| compound | space group | method | atomic volume [Å³ per atom] | experimental value |
|---|---|---|---|---|
| ScGaN2 | Pmmn, orthorhombic | DFT (PBEsol) | 10.3 | - |
| NaAuF2 | P63/mmc, hexagonal | DFT (PBEsol) | 12.9 | - |
| Ti2W | I4/mmm, tetragonal | DFT (PBEsol) | 16.0 | - |
| SiSn | Pmma, orthorhombic | vdW-DF-C09 | 27.3 | - |
| PtSi4C4Sn | P3m1, trigonal | BLYP | 13.7 | - |
| AuZn3 | P63/mmc | PET-MAD-S 1.6 (machine-learned potential) | 14.9 | AuZn3 (Pm-3n): volume = 15.43 Å³/atom (diffraction) |
| CdIr3 | Imm2 | MACE-MPA-0 (machine-learned potential) | 15.5 | - |
| Cu3Si | I4/mmm | MS-B86bl | 11.6 | - |